Calculated properties

Formula, Space group, System, Functional, Result, observed
orthorhombic Pt3Fe, Cmmm, +3% biaxial strain in the (001) plane, GGA-PBEsol, cell parameter a 5.595 Å; unit-cell edge length b 7.937 Å; length of lattice vector c 2.686 Å; D_calc 17.85 g/cm^3; mean nearest-neighbour distance 2.686 Å; distance from iron to the closest atom in its first coordination shell 2.686 Å, "unstrained Pt3Fe (isoferroplatinum, Pm-3m): density = 18.41 g/cm³ (calculated from X-ray cell)"
orthorhombic Ce2ZrO6, Immm, +1.5% biaxial strain in the (100) plane, GGA-PBE, cell parameter a 3.746 Å; unit-cell edge length b 5.430 Å; length of lattice vector c 11.47 Å; D_calc 6.652 g/cm^3; mean nearest-neighbour distance 2.279 Å; distance from cerium to the closest atom in its first coordination shell 2.339 Å, -
orthorhombic TaMo2, Fmmm, -0.75% biaxial strain in the (001) plane, GGA-PBE, cell parameter a 3.180 Å; unit-cell edge length b 4.562 Å; length of lattice vector c 13.56 Å; D_calc 12.59 g/cm^3; mean nearest-neighbour distance 2.729 Å; distance from molybdenum to the closest atom in its first coordination shell 2.703 Å, -
hexagonal CaCuP, P6_3/mmc, -1.5% biaxial strain in the (0001) plane, r²SCAN, cell parameter a 3.954 Å; length of lattice vector c 7.990 Å; D_calc 4.133 g/cm^3; mean nearest-neighbour distance 2.533 Å; distance from copper to the closest atom in its first coordination shell 2.283 Å; maximum distance from Cu to its first-shell neighbors 2.283 Å, unstrained CaCuP (P63/mmc): a = 4.055 Å (X-ray diffraction)
Ti4CoAl7, Imm2, -3% biaxial strain in the (001) plane, GGA-PBE, cell parameter a 3.769 Å; unit-cell edge length b 3.797 Å; length of lattice vector c 24.73 Å; D_calc 4.124 g/cm^3; mean nearest-neighbour distance 2.678 Å; distance from titanium to the closest atom in its first coordination shell 2.675 Å, -
CaF2-type nickel disilicide, -, -, GGA-PBE, cell parameter a 5.443 Å; D_calc 4.730 g/cm^3; mean nearest-neighbour distance 2.357 Å, "a = 5.41 Å (C1 (CaF2 type)), density = 4.83 g/cm³"
tetragonal Fe2Ni, I4/mmm, started as I4/mmm, GGA-PBE, cell parameter a 2.502 Å; length of lattice vector c 11.04 Å; D_calc 8.194 g/cm^3; mean nearest-neighbour distance 2.502 Å; shortest Ni nearest-neighbor distance 2.502 Å, -
rhombohedral SrCaF4, R-3m, -, GGA-PBEsol, cell parameter a 3.961 Å; length of lattice vector c 19.32 Å; D_calc 3.866 g/cm^3; mean nearest-neighbour distance 2.375 Å, -